Computed values

Calculations on C_i⁰ in HfTa3C4 (R-3m) (biaxial ε∥ = +3% on (111), 32 atoms/cell) with DFT-PBE yield a largest shift of a host atom of 0.357 Å.
With DFT-r2SCAN, we obtain for the (100) Ga5P2As3 surface (Imm2) (7.9 Å thick layer) an ionization energy of 5.36 eV.
With PET-MAD-S 1.6 (machine-learned potential), we obtain for PbCdSeTe (R3m) a bulk modulus of 47 GPa.
With DFT-r2SCAN, we obtain for Ag2CuIn (P3m1) a density of states within about 0.2 eV of the Fermi level of 0.255 states/eV per atom and a mean Fermi velocity of 11.21 10⁵ m/s.
With DFT-PBEsol, we obtain for In_Sn⁰ in Nb6InSn (Pm-3) (32 atoms per supercell) a density of states within about 0.4 eV of the Fermi level of 1.230 states/eV per atom.
Calculations on Co3S4 (Fd-3m) with TPSS yield a theoretical band gap of 0.00 eV.
With DFT-PBEsol, we obtain for a neutral P vacancy (site 1 of 2) in In4P3As (Amm2) (32-atom cell, from the pure elements) a defect formation energy of 2.26 eV.
As measured, LaC2 (I4/mmm) has a formation enthalpy of -17 kcal/mol (298 K). With DFT-PBEsol, we obtain for tetragonal lanthanum carbide (I4/mmm) an energy of formation of -0.13 eV/atom.
Calculations on MoCuAl4 (I4/mmm) with DFT (LDA) yield a volume of 16.9 Å³/atom.
With DFT-PBEsol, we obtain for the (010) CdBiO2Br surface (P21/m) (8.4 Å thick layer) a surface energy of 0.45 J/m2.
With DFT-HSE06, we obtain for La4Sc3InO12 (P-1) a theoretical band gap of 6.02 eV.
With DFT-r2SCAN, we obtain for the (010) Pb3SSe2 surface (Immm) (9.1 Å thick layer) an ionization energy of 4.62 eV.
Calculations on P_As⁰ in In2AlGaP3As (Amm2) (32-atom supercell, referenced to the pure elements) with DFT (LDA) (remark: doubtful: it includes the strain energy of another functional's geometry) yield a defect formation energy of -0.14 eV.
With DFT-PBEsol, we obtain for the (100) Cu2CdTiS4 surface (I-42m) (13.6 Å thick layer) a surface energy of 0.77 J/m2.
Calculations on silver hydrogen difluoride (R-3m) with PET-MAD-S 1.6 (machine-learned potential) yield a volume of 13.8 Å³/atom.
With DFT-PBEsol, we obtain for the (11-20) LiGaGe surface (P63mc) (6.3 Å thick layer) a work function of 4.54 eV.
In experiments on Nb3Br8 (R-3m), the volume is 25.64 Å³/atom (diffraction). Calculations on triniobium octabromide (R-3m) with PBE+D3(BJ) yield a volume of 25.2 Å³/atom.
Calculations on the (11-20) ZnPbNP surface (P3m1) (3.8 Å thick layer) with PBE+D3(BJ) (remark: doubtful: it includes the strain energy of another functional's geometry) yield a surface energy of 0.76 J/m2.
With DFT (LDA), we obtain for the (100) CsNa3O2 surface (C2/m) (13.4 Å thick layer) an electron affinity of 1.37 eV.
Experimentally, GaN (F-43m) has a band gap of 3.27 eV (zincblende, direct). Calculations on zinc-blende GaN (F-43m) with HSE06@PBE yield a theoretical band gap of 3.04 eV.
With DFT-HSE06, we obtain for As_P⁰ in Al2PAs (P3m1) (biaxial ε∥ = +1.2% on (0001), 36 atoms/cell) (remark: doubtful) a theoretical widest gap near the Fermi level of 2.520 eV.
Calculations on Va_Al⁰ (10-fold site) in La3Al11 (C2/m) (28-site supercell, μ_Al at the Al-rich limit) with DFT-r2SCAN yield a defect formation energy of 1.06 eV.
With WC, we obtain for PtIr2Au3 (P4mm) a density of states within about 0.4 eV of the Fermi level of 0.663 states/eV per atom.
Calculations on Sb_Cu in a sheet of SnCuO2 (dopant: Sb, 25%) with DFT (LDA) (remark: doubtful: the average over energy may be far from the value at the Fermi level itself, and can even change the other way) yield a density of states within about 0.4 eV of the Fermi level of 0.175 states/eV per atom.